First-principles data

Pr2Cu7Al3 in P2/m
functional: r²SCAN
electrical resistivity due to phonon scattering at 300 K in the direction of highest conductivity, calculated with r²SCAN: 16.95 μΩ·cm

Ga7AlO12 in P-1
functional: r2SCAN with independent particles and HSE06's gap, at long wavelengths
zero-frequency birefringence at the independent-particle level: 0.022
n(0) (IPA): 1.84

In2Si2O7 in P21/c
functional: r²SCAN
electronic part of the relative permittivity at the r²SCAN level: 3.25

(11-21)-oriented La6ZnSi2 surface in P-62m
functional: r²SCAN
surface energy γ: 0.8 J m-2

Hf2CoCuGe2 in P21/m
functional: r²SCAN
theoretical band-gap energy: 0.0 eV

ScHf4C5 in R-3m
functional: r2SCAN, intrinsic part, bands filled at 300 K
unconventional spin Hall conductivity (r²SCAN, spin polarisation along the spin flow): 15 ħ/e S/cm
intrinsic spin Hall conductivity calculated with r²SCAN: -323 ħ/e S/cm

(012)-oriented Co2NiGe2 surface in Pmma
functional: r²SCAN
surface energy γ: 1.7 J m-2

HfMo2O6 in P42/mnm
functional: r²SCAN
maximum on-site magnetic moment: 1.13 μ_B
μ_0M_s: 0.44 T
magnitude of the spin polarization at the Fermi level: 100 %
energy of the lowest non-ferromagnetic order relative to the ferromagnetic state: 26 meV per magnetic atom

Pd13Ge2 in P-1
functional: r2SCAN+rVV10
calculated density: 11.49 g/cc
E_hull (compound itself excluded from the hull): 32 meV per atom
E_coh: 4.62 eV per atom
DOS(EF): 0.66 per eV per atom

RhAl2Si2 in C2/m
functional: r²SCAN
elastic shear modulus: 50 GPa
Young's modulus E: 134 GPa

(112)-oriented NbI4 surface in Cmc21
functional: r2SCAN+rVV10
remark: may be polar
surface energy γ: 0.3 J m-2

Ti2Ni in Fd-3m
functional: r²SCAN
volume per atom: 15 A^3/atom
observed: volume = 15.11 Å³/atom (diffraction)

PtRhTe3 in R-3m
functional: r2SCAN+D4
volume per atom: 24 A^3/atom

Hf4CO in R-3m
functional: r2SCAN+rVV10
ratio of the second-largest to the largest principal plasma energy: 0.92
planar-surface αs: 46 %
visible light transmission (VLT) at 10 nm film thickness: 31 %
negative of the ratio of the real to the imaginary part of the permittivity at 633 nm: 0.05
reflectivity R(λ = 633 nm): 49 %
difference in %R between polarizations (λ = 633 nm): 11 points

Sc2B3C2 in Cmmm
functional: r²SCAN
intrinsic (phonon-limited) resistivity along the easy transport direction at 300 K: 18.30 μΩ·cm

Y6In2O in Fm-3m
functional: r²SCAN
volume per atom: 25 A^3/atom

MgSiAsP in I212121
functional: strained cells' levels (r2SCAN, without spin-orbit coupling)
hole deformation potential: 2.2 eV

Mg2GaCr3S8 in R-3m
functional: r²SCAN
average sound velocity vm: 3.66 km s⁻¹
highest acoustic velocity v_max over all propagation directions: 6.88 km s⁻¹
minimum sound velocity over all directions: 2.58 km s⁻¹
acoustic impedance Z (polycrystal): 21.1 MRayl
amorphous limit of the lattice thermal conductivity at 300 K from the Cahill model: 0.89 W/(m·K)

CrGeO4 in I41md, temperature: 900
functional: Boltzmann equation in r2SCAN
remark: without scattering by electrons or spins
orientation-averaged phonon thermal conductivity at 900 K from r²SCAN Boltzmann transport calculations: 7.89 W/(m·K)
lowest directional κL at 900 K (r2SCAN, phonon BTE): 7.20 W/(m·K)
ratio of largest to smallest principal lattice thermal conductivity at 900 K from the phonon Boltzmann equation at the r²SCAN level: 1.28

SbTeSe4 in P2/m, pair: Sb Te
functional: PET-MAD, in a cluster expansion on structures that the potential relaxed and DFT didn't
remark: not scaled to DFT
antisite fraction at 1000 K (MLIP cluster expansion scaled to DFT): 50 %
ordering energy from an MLIP-based cluster expansion, scaled to DFT: -1 meV per atom

Ti4Zn2N in Fd-3m
functional: r²SCAN
electrical resistivity of a square nanowire 8 nm wide at 300 K (r2SCAN, with any SOC correction): 201.1 μΩ·cm
Drude transport lifetime τtr at T = 300 K: 12.3 fs
r2SCAN Ziman electron-phonon resistivity at 77 K, SOC-corrected where applicable: 18.78 μΩ·cm
plasma energy ħω_p (r2SCAN): 1.55 eV
d ln ρe-ph/dT at T = 300 K (r2SCAN, SOC-corrected where applicable): 0.393 % per K
resistivity along the most resistive direction divided by that along the least resistive (r²SCAN, any spin-orbit correction included): 1.00

La2Fe2Co15 in R-3m
functional: r²SCAN
bulk modulus: 134 GPa

ordered Cu2Sn0.5Ge0.5 in P-6m2
functional: r²SCAN
volume per atom: 15 A^3/atom

MgBe2Te3 in Cmc21
functional: MPB, on r2SCAN with the gap of HSE06
minimum waveguide pitch (two guides, λ = 1550 nm): 1609 nm

Y3IrGa3 in Cmcm, wavelength: 633, thickness: 10
functional: r²SCAN
yellowness (b*): 8
metric chroma (C*): 8
planar-surface αs: 46 %
visible light transmission (VLT) at 10 nm film thickness: 34 %
width of the photon-energy interval showing hyperbolic behaviour: 0.00 eV
difference in %R between polarizations (λ = 633 nm): 8 points

Cu11Ta6O26 in P-1
functional: r2SCAN+U
E_f: -1.9 eV per atom

(131)-oriented Zr6C5 surface in C2/m
functional: r²SCAN
work function: 3.4 eV

μ-W6Fe7
functional: r²SCAN
elastic shear modulus: 112 GPa
Young's modulus E: 286 GPa

V6CoNi in Pm-3, (210) surface, no spin
functional: r²SCAN
surface energy γ: 3.1 J m-2

Ga2SbP in R3m
functional: r²SCAN
volume per atom: 24 A^3/atom

Ti5ON4 in Immm
functional: r²SCAN
elastic shear modulus: 173 GPa
Young's modulus E: 430 GPa

CsNb4O6 in P4/mmm
functional: r²SCAN
calculated density: 6.76 g/cc
E_hull (compound itself excluded from the hull): 44 meV per atom
E_coh: 6.36 eV per atom
DOS(EF): 0.28 per eV per atom